DFT results

We ran PBEsol on Rh$_3$Cu [No. 47] and found that its lowest zone-center optical phonon frequency (negative if imaginary) is 138.1 cm⁻¹.

We ran PBEsol on BaSrTi$_2$O$_6$ [No. 99] (under biaxial strain of +3% in the (001) plane) (remark: doubtful) and found that its hole effective mass (harmonic mean over directions) is 1.182 m_e.

We ran AM05 on LaScO$_3$ [No. 156] (pressure: 4 GPa) (remark: doubtful) and found that its hole effective mass (harmonic mean over directions) is 2.041 m_e.

We ran GW (G0W0 from PBEsol) on GaAlB2N4 [Cm] and found that its calculated minimum direct band gap is 5.479 eV.

We ran PBEsol on alpha-MnS [No. 225] (remark: not the ground state) and found that its calculated band-gap energy is 0.00 eV.

We ran B3LYP on SnOS [No. 198] (+1% strain applied along the [110] axis) and found that its calculated minimum direct band gap is 1.170 eV.

We ran PBE on delafossite ScCuO2 [R-3m] (-1.2% uniaxial strain along [0001]) and found that its energy difference ΔE with respect to the unstrained lattice is 1.831 meV atom⁻¹.

When B1 LaS is calculated with LDA (remark: without LO-TO splitting), the highest optical phonon frequency at Γ is 273 cm⁻¹.

We ran MACE-MPA-0+D3(BJ) (machine-learned potential) on La$_2$LuAlO$_6$ [No. 12] (-0.8% strain applied along the [001] axis) and found that its energy difference ΔE with respect to the unstrained lattice is 0.668 meV atom⁻¹ and its uniaxial stress (tension positive) is -2.129 GPa.

When Zn$_2$SiO$_4$-II (under biaxial strain of +0.75% in the (001) plane) is calculated with mBJ (remark: doubtful), the hole effective mass (harmonic mean over directions) is 3.443 m_e.

We ran optB86b-vdW on W₃ReSe₈ [P-6m2, #187] (ε_[11-20] = +1.6%, uniaxial) and found that its DOS within ~0.4 eV of E$_F$ is 0.253 states/eV per atom, its spin polarization P close to the Fermi level is 11.52 % and its largest local spin magnetic moment μ$_{spin}$ is 0.295 μ_B.

We ran PBE on GaAl3O6 [R-3] (+1% uniaxial strain along [11-20]) and found that its mean ε$_{trans}$ is -0.249 %.

In experiments on GaP0.5As0.5 (alloy, F-43m), the smallest direct gap is 2.04 eV (polycrystal, 1e+17 carriers per cm³, 300 K, electroreflectance). We ran HSE06 on ordered GaP$_{0.5}$As$_{0.5}$ [No. 156] and found that its calculated minimum direct band gap is 1.504 eV.

When TiN (Fm-3m) is measured, the volume is 9.51 Å³/atom (diffraction). We ran optB88-vdW on rock-salt TiN [Fm-3m] and found that its V/N is 9.6 A^3/atom.

We ran PBE on Ti$_6$Co$_3$Al$_7$ [No. 25] (pressure: 15 GPa) and found that its DOS within ~0.4 eV of E$_F$ is 0.847 states/eV per atom and its largest local spin magnetic moment μ$_{spin}$ is 0.000 μ_B.

When GeSi3O8 [C2] (-0.8% biaxial strain in the (001) plane) is calculated with HSE06@PBE, the calculated band-gap energy is 6.76 eV.

We ran PBEsol on AuAl [No. 65] and found that its DOS within ~0.2 eV of E$_F$ is 0.221 states/eV per atom and its Fermi-surface average of v$_F$ is 12.17 10⁵ m/s.

When Cu3PS2Se2 [C2] (+4.5% shear strain between [100] and [010]) is calculated with PBEsol, the mean NN distance is 2.204 angstrom, the minimum distance from Se to its nearest neighbors is 2.272 angstrom and the longest center-to-vertex distance in the Se coordination polyhedron is 2.432 angstrom.

When Cd$_2$Zn$_3$S$_3$Se$_2$ [No. 160] (under biaxial strain of +0.8% in the (0001) plane) is calculated with SevenNet-0 (machine-learned potential), the V/N is 24.2 A^3/atom.

When In7AlN8 [Cm] is calculated with HSE06, the calculated band-gap energy is 1.11 eV.

When Si$_3$As$_4$ [No. 220] is calculated with WC (remark: doubtful), the DOS within ~0.4 eV of E$_F$ is 0.289 states/eV per atom.

We ran PBE+D3(BJ) on W$_3$SnSSe$_7$ [No. 156] (under biaxial strain of -1.6% in the (0001) plane) and found that its DOS within ~0.4 eV of E$_F$ is 0.170 states/eV per atom, its energy difference ΔE with respect to the unstrained lattice is 7.019 meV atom⁻¹ and its mean in-plane stress (negative in compression) is -3.485 GPa.

We ran vdW-DF-cx on W3MoS8 [P-6m2] (-4.5% biaxial strain in the (0001) plane) and found that its energy difference ΔE with respect to the unstrained lattice is 72.93 meV atom⁻¹ and its mean in-plane stress (negative in compression) is -15.88 GPa.

Measurements on unstrained MnCr2S4 (Fd-3m) find an ordered moment of 4.7 μB (for Mn, at 4.2 K, by neutron diffraction). When MnCr$_2$S$_4$ [No. 12] (uniaxial strain ∥ [010]: +2.4%, transverse dimensions constant) is calculated with revTPSS, the largest local spin magnetic moment μ$_{spin}$ is 3.920 μ_B.

When GaAl$_2$P$_3$ [No. 156] is calculated with GFN1-xTB (tight binding), the bulk modulus K is 64 GPa.

We ran HSE06 on HfZrN$_2$F$_2$ [No. 115] and found that its calculated band-gap energy is 4.88 eV.

When PtNi$_3$GeSi$_3$ [No. 6] (pressure: 6 GPa) is calculated with PBE, the DOS within ~0.2 eV of E$_F$ is 0.288 states/eV per atom.

We ran GFN1-xTB (tight binding) on SnSi3 [P3m1] and found that its V/N is 24.1 A^3/atom.

We ran PBE on Fe$_6$Co$_5$Ni [No. 65] and found that its DOS within ~0.4 eV of E$_F$ is 0.858 states/eV per atom, its spin polarization P close to the Fermi level is -65.22 % and its largest local spin magnetic moment μ$_{spin}$ is 2.778 μ_B.

When Mo$_2$GeC [No. 115] is calculated with PBE, the formation energy is 0.50 eV atom⁻¹.

We ran PBE on HfTi$_2$SiO$_8$ [No. 47] (pressure: 7.5 GPa) and found that its average electron effective mass is 0.92 m_e.

When cubic SrZrO$_3$ [No. 221] is calculated with PBEsol, the average electron effective mass is 0.49 m_e.